Computed values

[r²SCAN] inverse Heusler Fe2RuSi: magnetic moment per atom = 1.30 μB per atom [experimental value: Fe2RuSi (Fm-3m): saturation moment per atom 1.218 μB (saturation magnetization at 5 K)]